Simulation summary

* Ba2ZrPbO6 in #12: DFT-HSE06 avg. distance from Ba to its 12 NNs 2.989 angstrom
* Au2Cu in #63: DFT-PBEsol density of states N(E) averaged over approximately EF ± 0.4 eV 0.282 states/eV per atom
* InBiTe2 in #166: BLYP ΔEf -0.32 eV per atom
* TiNb in #59: DFT-PBEsol mean atomic volume 17.0 Å³ per atom
* tungsten diselenide in #166: r2SCAN+rVV10 mean atomic volume 20.5 Å³ per atom; vs experiment: WSe2 (P63/mmc): volume 20.26 Å³/atom (diffraction)
* germanium diselenide in #122: GW (G0W0 from r2SCAN) theoretical E_gap 2.91 eV; vs experiment: GeSe2 (amorphous): optical gap 2.2 eV (optical absorption)
* gallium selenide, 2D slab, two layers, parallel, Se over Se: r2SCAN+D3(BJ) E_vac − E_VBM 5.79 eV
* Zr3Pb in #194: DFT-r2SCAN density of states N(E) averaged over approximately EF ± 0.4 eV 0.921 states/eV per atom